formula  symmetry  system  experiment  functional  remark  calculated band gap [eV]
bixbyite Dy$_{2}$O$_{3}$  -  -  band gap = 5.0 eV  r²SCAN+rVV10  4f levels left out  4.44
Cs2TeI6  Fm-3m  on the r2SCAN+rVV10 structure  optical gap = 1.59 eV (UV-vis reflectance)  PBE0  -  2.37
KTaO3  Pm-3m  -  band gap = 3.5 eV (perovskite, approximate)  r²SCAN0  -  4.69
RuIn3  P42/mnm  -  -  PBE0  -  1.13
BaAg$_{2}$SnS$_{4}$  I222, orthorhombic  -  band gap = 1.77 eV (orthorhombic, single crystal)  HSE  -  1.47
CsTbCdSe3  Cmcm  -  band gap = 2.6 eV (single crystal, (001) face)  B3LYP  4f levels left out  3.26
zinc-blende BeSe  F-43m  -  band gap = 4.3 eV (adamantine, 300 K)  HSE06+D3  -  3.38
Bi$_{3}$O$_{4}$Cl  C2/c, monoclinic  -  band gap = 2.79 eV (powder, indirect)  HSE06+D3  -  3.58
fluorite UO$_{2}$  -  -  band gap = 2.0 eV (fluorite)  HSE06+D3  -  2.39
rocksalt BaSe  -  -  band gap = 3.7 eV  r²SCAN+D3  -  2.36
rocksalt RbH  Fm$\bar{3}$m, cubic  -  optical gap = 4.91 eV (at an unstated temperature, by optical transmission)  HSEsol  -  3.73
weissbergite (TlSbS2)  P-1  -  band gap = 1.67 eV (direct)  r²SCAN+rVV10  -  1.50